Simulation summary

V3W2 (R-3m) / vdW-DF3-opt2 / theoretical band gap 0.00 eV
La2O2ClBr (P4mm) / SOGGA / theoretical band gap 3.74 eV
CuSn3O4 (Amm2) / HLE17 / theoretical band gap 0.00 eV
Mg2HgZn2S5 (R3m), in the Mg2HgZn2Se5 lattice / HSEsol / theoretical band gap 1.61 eV
inverse Heusler Mn2RuSn (F-43m), -1.5% biaxial strain in the (111) plane / hybrid DFT (HSE06) / theoretical band gap 0.00 eV
SrZnSi2N4 (I-4), on the lattice of CaZnSi2N4 / DFT (r2SCAN) / theoretical band gap 2.70 eV
NbMoAg2Al4 (P-4m2), in the NbMoCu2Al4 lattice / hybrid DFT (HSE06) / theoretical band gap 0.00 eV
CdZn3Se2Te2 (Pm), -3.6% biaxial strain in the (010) plane, other dimensions held / hybrid DFT (HSE06) / theoretical band gap 1.64 eV
Mg2CdZnO4 (I-42m) / hybrid DFT (HSE06) / theoretical band gap 2.99 eV
Fe2Si (P-3m1) / SCAN+rVV10 (remark: doubtful) / theoretical band gap 0.00 eV
Mg6Ga3Si2Ge (C2), biaxially strained by -2.4% in the (001) plane / HISS / theoretical band gap 0.00 eV
CaMgSe2 (P4/mmm) / hybrid DFT (HSE06) / theoretical band gap 2.13 eV
NaCl2F (P4/mmm) / DFT (LDA) / theoretical band gap 1.11 eV
V5Mo2 (I4/mmm), at 5 gigapascals / TPSS / theoretical band gap 0.00 eV
W3Mo5 (C2), in the Ta3Mo5 lattice / r2SCAN+SOC / theoretical band gap 0.00 eV
RbPN2 (Fd-3m) / hybrid DFT (HSE06) / theoretical band gap 4.34 eV
half-Heusler TiPdGe / vdW-DF2 / theoretical band gap 0.57 eV
Sc2InN3 (Immm), +3% uniaxial strain along [100], other dimensions held / AM05 / theoretical band gap 1.03 eV
CsBe4P3 (P4/mmm), ε_[100] = +1%, uniaxial / hybrid DFT (HSE06) / theoretical band gap 1.52 eV
LaMo5 (P4/mmm) / DFT (PBEsol) / theoretical band gap 0.00 eV
Al2BP3 (I-4m2) / hybrid DFT (HSE06) / theoretical band gap 1.69 eV
Re2S2SeTe (P3m1) / hybrid DFT (HSE06) / theoretical band gap 0.00 eV
Cs3RbTlBr5 (P1) / hybrid DFT (HSE06) / theoretical band gap 4.82 eV
LaScAl2 (Fm-3m) / HISS / theoretical band gap 0.00 eV
Cu2ZnSnSe4 (Pmn21) / hybrid DFT (HSE06) / theoretical band gap 0.72 eV; vs measured: Cu2ZnSnSe4 (tetragonal (kesterite or stannite), I-4): band gap 0.95 eV (300 K, spectroscopic ellipsometry)
Mg2ZnN2 (I4/mmm), (100) in-plane biaxial strain of -3.6%, no out-of-plane cell relaxation / hybrid DFT (HSE06) / theoretical band gap 0.92 eV
MoZn3 (P4/mmm), on the lattice of TaZn3 / hybrid DFT (HSE06) / theoretical band gap 0.00 eV
Mg3Mn3Se4Te2 (P3m1) / HISS (remark: not the ground state) / theoretical band gap 1.79 eV
Na2SnF6 (P-31m), on the lattice of Na2TiF6 / hybrid DFT (HSE06) / theoretical band gap 7.91 eV
3R-MoS2 (R3m), biaxially strained by -0.8% in the (0001) plane / HSE06+D3(BJ) / theoretical band gap 1.51 eV
cubic spinel Ge3N4, ε_[001] = -2%, uniaxial / evGW0@PBEsol / theoretical band gap 3.10 eV
TiS (P-62m) / DFT (LDA) / theoretical band gap 0.00 eV